DFT results

rock-salt rubidium hydride | GGA-PBE | electron effective mass: 0.49 m_e
1T-tin disulfide, -2% (0001) biaxial strain | r²SCAN+D3(BJ) | volume: 22.4 Å³/atom
AlB2-type titanium diboride in P6/mmm, No. 191, ε_[1-100] = -2.4%, uniaxial | GGA-PBEsol | density of states within about 0.2 eV of the Fermi level: 0.122 states/eV per atom | Drude plasma energy (mean over directions): 3.715 eV | resistivity times mean free path, ρλ (mean over directions): 22.97 10⁻¹⁶ Ω m² | energy relative to the unstrained cell: 10.21 meV/atom | uniaxial stress, positive in tension: -16.50 GPa
T2-MgAl2C2 in P-3m1, +1.6% biaxial strain in the (11-20) plane | HSE | calculated smallest direct gap: 3.869 eV
trigonal TiMoN in P3m1, No. 156, at the lattice parameters of TiMoC | r²SCAN | resistivity from phonons at 300 K (in the basal plane): 23.28 μΩ cm | resistivity from phonons at 300 K (along c): 19.61 μΩ cm | electron-phonon coupling constant λ: 0.489 | electrons' mean free path at 300 K: 5.088 nm
AlB2-type yttrium diboride, at 8 GPa | GGA-PBEsol | elastic constant C13: 112.3 GPa | elastic constant C33: 396.9 GPa | elastic constant C44: 192.6 GPa | Poisson's ratio (Hill average): 0.161 | longitudinal speed of sound in a polycrystal: 9.015 km/s | transverse speed of sound in a polycrystal: 5.732 km/s
trigonal TiTa3Al2C2 in P3m1, No. 156, at the lattice parameters of TiW3Al2C2 | BLYP | calculated band gap: 0.00 eV
rock-salt hafnium carbide, -1% (001) biaxial strain | PBEsol+SOC | density of states within about 0.2 eV of the Fermi level: 0.131 states/eV per atom | energy relative to the unstrained cell: 4.899 meV/atom | mean in-plane stress, positive in tension: -6.542 GPa
calcite-type cadmium carbonate | GGA-PBEsol | static dielectric constant: 10.1
hexagonal ScAuGe in P63mc, No. 186 | GGA-PBE (remark: doubtful) | density of states within about 0.2 eV of the Fermi level: 0.182 states/eV per atom
rock-salt sodium fluoride, at 3 GPa | r²SCAN+rVV10 | volume: 11.3 Å³/atom [observed: NaF (Fm-3m) at ambient pressure: volume 12.44 Å³/atom (303 K, diffraction)]
trigonal WMoN2 in P3m1, No. 156 | r²SCAN | resistivity times mean free path, ρλ (in the basal plane): 10.72 10⁻¹⁶ Ω m² | resistivity times mean free path, ρλ (along c): 6.944 10⁻¹⁶ Ω m²